formula; symmetry; system; theory; remark; result; experiment
delta-gallium(II) selenide; No. 186; uniaxial [11-20] strain of -0.5%; rev-vdW-DF2; -; m_e* 0.10 mₑ; unstrained GaSe (phase not stated): electron mass 1.6 m_e (along c)
Y9Sc2InN12; No. 12; -; PBE; -; theoretical energy gap 0.50 eV; -
zirconium(IV) sulfide; -; 2D sheet; PBE; without LO-TO splitting; highest optical phonon frequency at Γ 332 cm⁻¹; -
NaGaSeTe; P3m1; on the lattice of InGaSeTe; PBE+D3(BJ); -; density of states within about 0.2 eV of the Fermi energy 0.626 states/eV per atom; -
fluorite-type strontium chloride; -; -; PBE; -; theoretical energy gap 5.22 eV; band gap 7.5 eV (Cl K and L2)
Ta6C2N; No. 149; (0001) biaxial strain, ε = +1.5%; MACE-MPA-0 (machine-learned potential); -; "strain energy E_s 8.175 meV per atom; mean in-plane stress σ_∥ (positive = tensile) 6.205 GPa"; -
Zr2Cr3Ru; No. 194; -; PBE; -; V/N 15.5 Å³/atom; -
FeI2; P-3m1; -; r²SCAN+rVV10; -; "density of states within about 0.2 eV of the Fermi energy 0.888 states/eV per atom; avg. Fermi velocity v_F 1.412 10⁵ m/s; degree of spin polarisation around E_F -100 %; largest atomic spin magnetic moment 3.505 μB"; ordered moment 3.7 μB (for Fe)
NiBi2PbO6; R3; -; PBEsol+U; -; V/N 13.8 Å³/atom; -
Sc2InN3; No. 12; -; SevenNet-0 (machine-learned potential); -; E_form -1.23 eV atom⁻¹; -
HfZrSe4; No. 65; -; PBE; -; E_form -1.23 eV atom⁻¹; -
Pb3ZrNb2O9; No. 65; -; r2SCAN; -; V/N 13.7 Å³/atom; -
In4Ga3As7; No. 160; R3m-ordered, unlike-pair fraction 29%; PET-OMAD-S+D3(BJ) (machine-learned potential); -; "second-order elastic constant C44 24.15 GPa; ν (Hill average) 0.301; empirically estimated Vickers hardness 4.277 GPa; longitudinal sound speed in the polycrystalline material 4.202 km/s; aggregate shear-wave velocity V_S 2.241 km/s; Debye characteristic temperature from elastic data 254.6 K"; -
ZrSnSe4; P-3m1; +2.4% biaxial strain in the (0001) plane; PBE+D3(BJ); doubtful: the gap is so narrow that the bands may be inverted; orientationally averaged effective hole mass (harmonic average) 0.414 mₑ; -
MgNd; No. 123; (001) biaxial strain, ε_∥ = +2%, ε_⊥ = 0; PBEsol; -; "average nearest-neighbour interatomic distance 3.386 Å; smallest first-neighbour distance of magnesium 3.386 Å; maximum distance from Mg to its first-shell neighbors 3.386 Å"; -
WC-type hafnium mononitride; -; -; PBE; -; "density of states within about 0.2 eV of the Fermi energy 0.759 states/eV per atom; avg. Fermi velocity v_F 3.440 10⁵ m/s"; -
MoCoSi; No. 216; -; MS2; -; "density of states within about 0.2 eV of the Fermi energy 1.020 states/eV per atom; avg. Fermi velocity v_F 2.105 10⁵ m/s; largest atomic spin magnetic moment 0.411 μB"; -
GeSnO2; P4mm; -; r²SCAN+rVV10; -; "theoretical density 6.048 g/cc; average nearest-neighbour interatomic distance 2.110 Å; a 3.675 Å; c lattice constant 4.539 Å; average distance from the Ge site to its 4 nearest neighbors 2.078 Å"; -
InGaNAs; No. 156; -; LDA; -; E_form -0.27 eV atom⁻¹; -
CaPb3; No. 221; -; PBEsol; -; orientationally averaged ρλ figure of merit 21.28 10⁻¹⁶ Ω m²; -
CeIr3; No. 166; -; PBEsol; -; V/N 17.5 Å³/atom; volume 17.65 Å³/atom (diffraction)
MgSc2HfO6; No. 164; -; MACE-MPA-0 (machine-learned potential); "doubtful: it relaxed to a cell whose proportions differ from the given one's by over 8%; without LO-TO splitting"; highest optical phonon frequency at Γ 774 cm⁻¹; -
wurtzite GaAs; P63mc; -; RPBE; -; V/N 24.4 Å³/atom; GaAs (F-43m): volume 22.59 Å³/atom (diffraction)
SnAl2GeO6; R3; +1.2% biaxial strain in the (0001) plane; MACE-MPA-0 (machine-learned potential); -; V/N 10.8 Å³/atom; -
SnSi7; P-4m2; -; r2SCAN; -; theoretical direct band gap 0.526 eV; -
PZT 50/50; No. 25; (001) biaxial strain, ε = -0.5%; HSE03; -; theoretical energy gap 3.36 eV; -
Fe3Co2Ni; No. 123; -; EAM (force field); -; bulk elastic modulus 166 GPa; -
B5P3AsSb; No. 160; -; r2SCAN; -; E_form -0.14 eV atom⁻¹; -
Ga6PAs5; No. 8; -; GW (G0W0 from PBE); -; theoretical energy gap 1.12 eV; -
Gd2CF2; P-3m1; -; r2SCAN; -; largest atomic spin magnetic moment 6.772 μB; -
Ge2SiN4; No. 122; -; PBE; -; theoretical direct band gap 2.246 eV; -
B19 MgCd; -; -; LDA; -; V/N 19.2 Å³/atom; volume 21.31 Å³/atom (diffraction)